compound	space group	case	lab value	method	remark	result
ZnSe	Fm-3m	-	-	PBE+D3	doubtful	D(E) averaged from about 0.2 eV below to about 0.2 eV above E_F 0.278 states/eV per atom
B19 WIr	-	-	-	GGA-PBEsol	-	D(E) averaged from about 0.2 eV below to about 0.2 eV above E_F 0.607 states/eV per atom; ⟨v_F⟩ 5.868 10⁵ m/s; G_Hill 205.0 GPa; VRH-averaged elastic modulus E 518.4 GPa; Poisson's ratio ν_H in the Hill approximation 0.264; polycrystalline P-wave velocity 5.497 km s⁻¹
Mo	Im-3m	+1.5% shear strain between [001] and [110]	Mo (Im-3m): product of resistivity and mean free path = 6.2 10⁻¹⁶ Ω m² (film, 295 K, by Fuchs' model, Fuchs-Sondheimer fit of resistivity against thickness); unstrained Mo (Im-3m): plasma energy = 7.46 eV (Drude fit by eye to infrared optical constants)	r²SCAN	-	D(E) averaged from about 0.2 eV below to about 0.2 eV above E_F 0.565 states/eV per atom; ⟨v_F⟩ 8.273 10⁵ m/s; unscreened plasma energy averaged over polarisation directions 8.658 eV; direction-averaged ρλ 6.252 10⁻¹⁶ Ω m²; τ 1.593 GPa
TiGa3	P4/mmm	constrained to the TiAl3 lattice	-	LAK	-	D(E) averaged from about 0.2 eV below to about 0.2 eV above E_F 0.563 states/eV per atom; ⟨v_F⟩ 5.179 10⁵ m/s
NiAs-type SnCu	P6_3/mmc	+2% axial strain along [0001] at fixed cross-section	-	LDA	-	D(E) averaged from about 0.2 eV below to about 0.2 eV above E_F 0.327 states/eV per atom; ⟨v_F⟩ 11.58 10⁵ m/s; strain energy 3.226 meV atom⁻¹
Nb2AlC MAX phase	P63/mmc	+3.6% uniaxial strain along [0001]	-	LDA	-	D(E) averaged from about 0.2 eV below to about 0.2 eV above E_F 0.401 states/eV per atom
CuAg2Sn	Fm-3m	-	-	WC	-	D(E) averaged from about 0.2 eV below to about 0.2 eV above E_F 0.214 states/eV per atom; ⟨v_F⟩ 11.95 10⁵ m/s
δ-WN	P-6m2	-	WN (phase not stated): Young's modulus = 390 GPa (single crystal)	GGA-PBE	-	D(E) averaged from about 0.2 eV below to about 0.2 eV above E_F 0.522 states/eV per atom; ⟨v_F⟩ 6.948 10⁵ m/s; G_Hill 161.9 GPa; VRH-averaged elastic modulus E 424.8 GPa; stiffness matrix element C11 637.7 GPa; stiffness matrix element C12 194.8 GPa
Zr3MoN4	P-6m2	-	-	GGA-PBEsol	-	D(E) averaged from about 0.2 eV below to about 0.2 eV above E_F 0.548 states/eV per atom; G_Hill 117.3 GPa; VRH-averaged elastic modulus E 309.1 GPa; stiffness matrix element C11 449.0 GPa; stiffness matrix element C12 196.3 GPa; stiffness matrix element C13 187.3 GPa
B2 ScRu	Pm-3m	-0.5% biaxial strain in the (001) plane	-	r²SCAN	-	D(E) averaged from about 0.2 eV below to about 0.2 eV above E_F 0.784 states/eV per atom; ⟨v_F⟩ 5.936 10⁵ m/s; unscreened plasma energy averaged over polarisation directions 7.567 eV; ab-plane unscreened plasma frequency 7.567 eV; Drude plasma energy ħω_p along the c axis 7.565 eV; direction-averaged ρλ 6.624 10⁻¹⁶ Ω m²
OsSe2	P42/mnm	-	-	LDA	-	D(E) averaged from about 0.2 eV below to about 0.2 eV above E_F 0.338 states/eV per atom
VWSi4	Cmmm	constrained to the TaWSi4 lattice	-	GGA-PBEsol	-	D(E) averaged from about 0.2 eV below to about 0.2 eV above E_F 0.346 states/eV per atom; unscreened plasma energy averaged over polarisation directions 3.644 eV; direction-averaged ρλ 17.35 10⁻¹⁶ Ω m²
C15 HfW2	Fd-3m	+1% axial strain in the [111] direction	-	GGA-PBE	-	D(E) averaged from about 0.2 eV below to about 0.2 eV above E_F 0.434 states/eV per atom; strain energy 1.512 meV atom⁻¹; uniaxial stress (tension positive) 2.687 GPa
ScMgGe	P6_3mc	constrained to the ScAuGe lattice	-	optB86b-vdW	-	D(E) averaged from about 0.2 eV below to about 0.2 eV above E_F 0.606 states/eV per atom
B2 YIr	-	-	-	GGA-PBEsol	doubtful: the k-mesh, or the interpolation on it, may be too coarse	D(E) averaged from about 0.2 eV below to about 0.2 eV above E_F 0.245 states/eV per atom; ⟨v_F⟩ 2.318 10⁵ m/s
Pt2Cu	P-3m1	on the lattice of Al2Cu	-	rVV10	-	D(E) averaged from about 0.2 eV below to about 0.2 eV above E_F 1.268 states/eV per atom; ⟨v_F⟩ 3.655 10⁵ m/s
ZrMo2	Fd-3m	constrained to the ZrZn2 lattice	-	GGA-PBEsol	-	D(E) averaged from about 0.2 eV below to about 0.2 eV above E_F 0.498 states/eV per atom; unscreened plasma energy averaged over polarisation directions 5.648 eV; direction-averaged ρλ 10.06 10⁻¹⁶ Ω m²
silver subfluoride (Ag2F)	P-3m1	+2% axial strain in the [1-100] direction	-	r²SCAN	-	D(E) averaged from about 0.2 eV below to about 0.2 eV above E_F 0.114 states/eV per atom; unscreened plasma energy averaged over polarisation directions 4.760 eV; direction-averaged ρλ 23.53 10⁻¹⁶ Ω m²; strain energy 0.992 meV atom⁻¹; uniaxial stress (tension positive) 1.110 GPa
TaWTiRu	F-43m	-	-	AM05	-	D(E) averaged from about 0.2 eV below to about 0.2 eV above E_F 0.539 states/eV per atom; ⟨v_F⟩ 4.753 10⁵ m/s
bcc Na	-	-	plasma energy = 5.91 eV (from optical plasma edge, core polarisation neglected)	GGA-PBE	-	D(E) averaged from about 0.2 eV below to about 0.2 eV above E_F 0.457 states/eV per atom; ⟨v_F⟩ 10.74 10⁵ m/s; unscreened plasma energy averaged over polarisation directions 6.045 eV; direction-averaged ρλ 13.95 10⁻¹⁶ Ω m²
rocksalt VC	Fm-3m	-	-	vdW-DF-cx	-	D(E) averaged from about 0.2 eV below to about 0.2 eV above E_F 0.550 states/eV per atom; ⟨v_F⟩ 4.779 10⁵ m/s
Li2PtSb	F-43m	-	-	r²SCAN	-	D(E) averaged from about 0.2 eV below to about 0.2 eV above E_F 0.295 states/eV per atom; ⟨v_F⟩ 8.561 10⁵ m/s
alpha-Ti	P6_3/mmc	at p = 9 GPa	Ti (P63/mmc) at ambient pressure: plasma energy = 2.52 eV (Drude fit by eye to infrared optical constants)	r²SCAN	-	D(E) averaged from about 0.2 eV below to about 0.2 eV above E_F 0.844 states/eV per atom; ⟨v_F⟩ 3.155 10⁵ m/s; unscreened plasma energy averaged over polarisation directions 4.157 eV; ab-plane unscreened plasma frequency 4.085 eV; Drude plasma energy ħω_p along the c axis 4.298 eV; direction-averaged ρλ 11.42 10⁻¹⁶ Ω m²
AlZrC2	R-3m	constrained to the HfZrC2 lattice	-	GGA-PBE	-	D(E) averaged from about 0.2 eV below to about 0.2 eV above E_F 0.575 states/eV per atom; ⟨v_F⟩ 4.364 10⁵ m/s